Simulation summary

Within HSE12, SrRhGe<sub>3</sub> (space group I4mm, No. 107) (at p = 5 GPa) is found to have a density of states within about 0.2 eV of the Fermi level of 0.249 states/eV per atom.
Within vdW-DF3-opt2, Li<sub>2</sub>BaCaSb<sub>2</sub> (space group P-3m1, No. 164) is found to have a bulk modulus of 36 GPa.
BaLa<sub>2</sub>ZrO<sub>6</sub> (space group R3, No. 146) was studied in HSE06 hybrid DFT, where its calculated smallest direct gap equals 5.779 eV and its hole mass (harmonic mean over directions) equals 1.523 m_e.
LiCaYF<sub>6</sub> (space group P3, No. 143) was studied in HISS, where its lowest optical phonon at the zone centre (negative if imaginary) equals 125.5 cm⁻¹.
Be4Se3O (space group Amm2) was studied in DFT (PBEsol) (remark: doubtful), where its mean electronic relative permittivity equals 5.827 and its long-wavelength refractive index (mean over directions) equals 2.414.
Within r2SCAN meta-GGA, CsPSSe<sub>2</sub> (space group Immm, No. 71) (+0.8% uniaxial deformation along [100]) is found to have a volume of 34.3 Å³/atom.
Within DFT (PBEsol), Au<sub>2</sub>GaBS<sub>4</sub> (space group I-4, No. 82) is found to have a volume of 18.1 Å³/atom.
MgCd2Te3 (space group Pm) was studied in r2SCAN meta-GGA, where its calculated band gap equals 1.70 eV.
Within DFT (PBEsol), Pb<sub>2</sub>SiGe<sub>2</sub> (space group Cm, No. 8) (lattice fixed to that of Sn<sub>2</sub>SiGe<sub>2</sub>) is found to have a mean distance to the nearest neighbour of 2.480 Å and a mean distance from the Pb site to its 4 nearest neighbours of 2.768 Å.
ordered Ge<sub>0.75</sub>Sn<sub>0.25</sub> (space group R-3m, No. 166) was studied in r2SCAN meta-GGA, where its calculated band gap equals 0.00 eV.
GaAl<sub>4</sub>As<sub>2</sub>N<sub>3</sub> (space group C2, No. 5) was studied in mTASK, where its mean electron effective mass equals 0.32 m_e.
In4AlAs5 (space group Imm2) was studied in PET-MAD-S 1.6 (machine-learned potential), where its volume equals 27.2 Å³/atom.
LaNi3Cu2 (space group P6/mmm) was studied in HISS+SOC, where its density of states within about 0.4 eV of the Fermi level equals 0.317 states/eV per atom.
Li<sub>2</sub>BaSrSb<sub>2</sub> (space group P-4m2, No. 115) was studied in SevenNet-l3i5 (machine-learned potential), where its volume equals 35.4 Å³/atom.
Within TM, BaSrNb<sub>2</sub>O<sub>6</sub> (space group Fm-3m, No. 225) (at p = 10 GPa) is found to have a calculated band gap of 0.00 eV.
Within AM05, NbMoAs<sub>2</sub> (space group Imm2, No. 44) is found to have a calculated band gap of 0.00 eV.
Within HSE06 hybrid DFT, Al<sub>2</sub>Ga<sub>2</sub>SbAs<sub>3</sub> (space group Pmm2, No. 25) (+1.5% biaxial strain parallel to (001)) is found to have a longest distance from Sb to its first shell of neighbours of 2.627 Å and a strain normal to the (001) plane of -1.382 %.
SiN (space group Pnnm, No. 58) was studied in HSE06 hybrid DFT, where its calculated band gap equals 2.66 eV.
IrIn2 (space group I4/mcm) was studied in SevenNet-0 (machine-learned potential), where its bulk modulus equals 91 GPa.
Within DFT (PBEsol), La<sub>2</sub>GaSe (space group R-3m, No. 166) is found to have a density of states within about 0.2 eV of the Fermi level of 0.598 states/eV per atom, a shear modulus (Hill average) of 27.58 GPa, a Young's modulus (Hill average) of 72.01 GPa, an elastic constant C11 of 95.51 GPa, an elastic constant C12 of 32.22 GPa and an elastic constant C13 of 53.01 GPa.
Within DFT (PBEsol), Ba<sub>2</sub>TiMnSe<sub>6</sub> (space group P-3m1, No. 164) (+2.25% biaxial strain parallel to (0001), zero out-of-plane strain) (remark: not the ground state) is found to have a net magnetic moment of 0.28 μB/atom.
ScMnPt<sub>2</sub> (space group I4/mmm, No. 139) (lattice fixed to that of TiMnPt<sub>2</sub>) was studied in HSE06 hybrid DFT, where its lowest optical phonon at the zone centre (negative if imaginary) equals 119.8 cm⁻¹.
Ti<sub>3</sub>Pt (space group P6<sub>3</sub>/mmc, No. 194) was studied in r2SCAN meta-GGA, where its volume equals 16.2 Å³/atom. Experiment gives Ti3Pt (Pm-3n) a volume of 15.91 Å³/atom (diffraction).
Within DFT (PBEsol), InScGaAl<sub>2</sub>N<sub>5</sub> (space group Cm, No. 8) is found to have a static dielectric constant of 10.9.
Sn<sub>2</sub>GePb<sub>2</sub> (space group R-3m, No. 166) was studied in DFT-LDA, where its volume equals 32.3 Å³/atom.
Within DFT (PBEsol), MnInNO (space group Pmc2<sub>1</sub>, No. 26) (remark: not the ground state) is found to have a density of states within about 0.2 eV of the Fermi level of 0.177 states/eV per atom, a spin polarisation near the Fermi level of 55.79 % and a largest spin moment on one atom of 3.877 μB.
RbIn2TlSe4 (space group P-6m2) (-2% biaxial strain in the (10-10) plane) was studied in HSE06 hybrid DFT, where its calculated band gap equals 1.20 eV.
Within r2SCAN meta-GGA, B2PAs (space group I-42d) (-3% uniaxial strain along [110]) is found to have a lattice constant a of 4.591 Å, a lattice constant c of 9.365 Å, a density of 4.293 g/cm³, a mean distance to the nearest neighbour of 1.966 Å, a shortest distance from B to its first shell of neighbours of 1.942 Å and a longest distance from B to its first shell of neighbours of 2.065 Å.
Within PET-OMAD-S (machine-learned potential), Hf2N2S (space group I4/mmm) is found to have a formation energy of -1.67 eV/atom.
Ti<sub>6</sub>P (space group P-31m, No. 162) was studied in r2SCAN meta-GGA, where its lowest optical phonon at the zone centre (negative if imaginary) equals 50.21 cm⁻¹.
Within r2SCAN+D3(BJ), Hf<sub>2</sub>PtSe<sub>3</sub>STe<sub>2</sub> (space group Cm, No. 8) (+1% biaxial strain parallel to (001)) is found to have a lowest optical phonon at the zone centre (negative if imaginary) of 47.95 cm⁻¹.
B2NP (space group I-42d) (at 6 GPa) was studied in DFT-LDA, where its calculated band gap equals 2.24 eV.